First-principles data

Al₄Ir (C2/m)
functional: r2SCAN meta-GGA
bulk modulus K: 129 GPa

Be₈CoNi₄ (C2/m)
functional: r2SCAN meta-GGA
mean atomic volume: 8.5 Å^3/atom

Ag₂As₄HgSe₁₂Tl₂Zn₃(011) slab (C2)
functional: r2SCAN meta-GGA
remark: may be polar
γ_surf: 0.41 J m-2

As₃Mn₉Te₄ (I4̄m2), double counting: fixed, bands: r2scan, kelvin: 600
functional: r2SCAN+DMFT at 600 K with a fixed double counting, paramagnetic, with an assumed rate for phonons
ρ_DMFT(600 K): 1106 μΩ-cm
DMFT thermopower in the paramagnetic state at 600 K: -11 μV K⁻¹

N₄TiZr₂ (Pnma)
functional: r2SCAN with the gap of HSE06, with independent particles
imaginary part of the film's refractive index at 248 nm: 1.52
film refractive index at 248 nm: 2.97

hexagonal InO₃Y (P6₃cm)
functional: r2SCAN meta-GGA
net magnetization: 0.00 μB/atom

BeH₂ (P4₁2₁2)
functional: HSE06 hybrid DFT
net magnetization: 0.00 μB/atom

AcBr₃ (R3̄c)
functional: G0W0 with spin-orbit coupling
computed bandgap: 7.04 eV

BMn₂Re(112) slab (Cmcm)
functional: r2SCAN meta-GGA
γ_surf: 2.69 J m-2

AlN₅P₂Zn(011) slab (Cm)
functional: r2SCAN meta-GGA
remark: may be polar
γ_surf: 1.73 J m-2

NaBiTe2 (Fd-3m), temperature: 600, bands: hse06, carriers: holes, doping: 19
functional: phonons at Γ and the response to a field (r2SCAN+rVV10)
static dielectric constant εs (AMSET input): 45.5
effective energy of the polar optical phonons: 16 meV

B₄MoRuY₂ (Pmn2₁)
functional: r2SCAN meta-GGA
density: 6.78 g/cm3
atomisation energy per atom: 6.18 eV/atom
total density of states (TDOS) at EF: 0.159 per eV per atom

AgAl₂CuSe₄ (I4̄2m)
functional: HSE06 hybrid DFT
computed bandgap: 1.76 eV

Ga₃In (Pm3̄m)
functional: r2SCAN+rVV10
spin polarization of the current (negative for minority spin): 0.00 %
rms Fermi velocity: 15.54 10⁵ m/s
smallest principal plasma frequency: 11.20 eV
ρλ figure of merit: 6.5 10⁻¹⁶ Ω m²
resistivity times electron mean free path along the axis where the product is smallest: 6.5 10⁻¹⁶ Ω m²
resistivity × electron MFP, worst axis: 6.5 10⁻¹⁶ Ω m²

Ge₅Si₄Sn (P1)
functional: r2SCAN meta-GGA
aa component of the lattice thermal conductivity tensor at room temperature (BTE with r2SCAN force constants): 25.68 W/mK
b-axis lattice thermal conductivity at room temperature from the Boltzmann transport equation with r2SCAN: 25.50 W/mK
phonon thermal conductivity along the c axis at room temperature from r2SCAN Boltzmann transport calculations: 26.16 W/mK
Λ at κ_cum/κL = 0.5 (r2SCAN phonon BTE, 300 K): 661.1 nm
lattice contribution to the thermal conductivity at room temperature (directional average, single isotope per element, r2SCAN + BTE): 28.22 W/mK
proportion of heat-carrying phonon scattering due to four-phonon interactions in an r2SCAN BTE calculation at room temperature: 5.3 %

Hf₃S₅Te (P31m)
functional: r2SCAN+rVV10
remark: without LO-TO splitting
maximum zone-center phonon frequency (no LO-TO splitting): 318 cm⁻¹

Ag₄Cs₇(116̄) slab (C2/m)
functional: DFT (PBEsol)
γ_surf: 0.14 J m-2

icosahedral boron arsenide (AsB₆)
functional: r2SCAN meta-GGA
ε∞ (r2SCAN): 7.41

Y3Ru3Ga (Cmcm)
functional: r2SCAN meta-GGA
line resistivity at 8 nm linewidth and 300 K (square cross-section, r2SCAN with any spin-orbit coupling correction): 80.7 μΩ-cm
Drude relaxation time at room temperature (r2SCAN, with any spin-orbit correction): 9.4 fs
phonon-limited electrical resistivity at 77 K from the Ziman formula: 13.62 μΩ-cm
unscreened free-carrier plasma energy (r2SCAN meta-GGA, any SOC correction included): 2.68 eV
temperature coefficient of the phonon-limited resistivity at room temperature (r2SCAN, with any spin-orbit correction): 0.350 % per K
ρ_max/ρ_min over directions (r2SCAN, SOC-corrected where applicable): 1.29

BPd₂ (Pbcn)
functional: r2SCAN meta-GGA
mean atomic volume: 12.7 Å^3/atom
experimental value: BPd2 (Pnnm): volume 12.47 Å³/atom (diffraction)

Ga₃LiP₄Sn(0001) slab (R3m)
functional: r2SCAN+rVV10
remark: may be polar
γ_surf: 0.60 J m-2

AlO₃Rh (R3m)
functional: r2SCAN meta-GGA
density: 6.01 g/cm3
energy above the convex hull of competing phases: 18 meV/atom
atomisation energy per atom: 5.61 eV/atom

NaAlS2 (Pbca), (102) surface
functional: r2SCAN+rVV10
γ_surf: 0.67 J m-2

chalcopyrite GeSb₂Zn
functional: r2SCAN+rVV10
mean atomic volume: 28.1 Å^3/atom